compound	space group	case	functional	result	measured
C20H17N3O3	P1	at 1.5 GPa	rVV10	unit cell dimension a 5.242 Å; lattice constant b 8.795 Å; c 9.137 Å; mass density 1.532 g/cm³; average nearest-neighbor distance 1.145 Å; shortest bond length from H to its first coordination sphere 1.061 Å	C20H17N3O3 (P1): a = 5.707, b = 8.886, c = 9.503 Å (single crystal, 293 K, single-crystal X-ray diffraction, on the paper's own axes)
tetragonal Co$_4$Ni$_3$Ga	No. 139	+1% biaxial strain in the (001) plane	PBEsol	unit cell dimension a 3.489 Å; c 14.14 Å; mass density 9.292 g/cm³; average nearest-neighbor distance 2.442 Å; shortest bond length from Co to its first coordination sphere 2.433 Å; longest Co bond length in the first coordination shell 2.522 Å	-